DFT results

formula; symmetry; system; method; remark; energy of formation [eV per atom]; expt.
Cd3PbSe2Te2; R3m, no. 160; -; r2SCAN meta-GGA; doubtful: it includes the strain energy of another functional's geometry; -0.5; -
GeTe; Ibam; -; r2SCAN meta-GGA; doubtful: it includes the strain energy of another functional's geometry; 0.1; GeTe (R3m): formation enthalpy -32.64 kJ/mol (298 K)
Sn2ZnMgO6; R3, no. 146; -; MACE-MPA-0 (machine-learned potential); -; -2.0; -
OsNaBa2O6; Fm-3m, no. 225; -; DFT (PBEsol); doubtful; -2.1; -
Nb2Ta3Hf2C7; I4mm, no. 107; -; MACE-MPA-0 (machine-learned potential); -; -0.7; -
Hf3S4Se2; P-3m1; P-3m1 order with 17% unlike pairs; r²SCAN+rVV10; doubtful: it includes the strain energy of another functional's geometry; -1.8; -
FeY2TbGe2; Pnma, no. 62; -; DFT (PBE); -; -0.6; -
NbPb2ScO6; P4/mmm, no. 123; -; r2SCAN meta-GGA; -; -2.5; -
Sn6V6Sc; P6/mmm, no. 191; -; DFT (PBE); -; -0.2; -
Co2YKO6; P4/mmm, no. 123; -; vdW-DF; doubtful: it includes the strain energy of another functional's geometry; -1.8; -
CsSe2O6; Fd-3m, no. 227; -; DFT-LDA; doubtful: it includes the strain energy of another functional's geometry; -1.1; -
SnZnO2; Imma, no. 74; -; PBE+D3(BJ); -; -1.2; -
MoZrN2; R-3m, no. 166; -; r2SCAN meta-GGA; doubtful: it includes the strain energy of another functional's geometry; -1.1; -
TlSbZr2O6; Amm2, no. 38; -; DFT (PBEsol); -; -2.5; -
LuPO4; P21/c, no. 14; -; DFT (PBEsol); -; -3.0; LuPO4 (I41/amd): formation enthalpy -1956 kJ/mol (powder, 298.15 K, oxide-melt solution calorimetry)
Ni4PtCo4Fe3; Pmm2, no. 25; -; vdW-DF-C09; doubtful: it includes the strain energy of another functional's geometry; -0.1; -
Nb7TiN8; P2/m, no. 10; -; WC; -; -1.5; -
Al6Co5Rh; P4/mmm, no. 123; -; DFT (PBE); doubtful: it includes the strain energy of another functional's geometry; -0.6; -
A15 V3Si; Pm-3n, no. 223; -; TPSS; doubtful: it includes the strain energy of another functional's geometry; -0.5; formation enthalpy -186 kJ/mol
Cd4SeS3; P4/mmm, no. 123; -; rev-vdW-DF2; -; -0.6; -
MgZnIn4O8; F-43m; -; r2SCAN meta-GGA; doubtful: it includes the strain energy of another functional's geometry; -1.9; -
SnNiPb; I41/acd, no. 142; -; DFT (PBE); -; 0.0; -
HfMoS4; P-6m2; -; DFT-LDA; doubtful: it includes the strain energy of another functional's geometry; -1.2; -
GeRuSe4; Cmmm; -; DFT (PBE); -; 0.0; -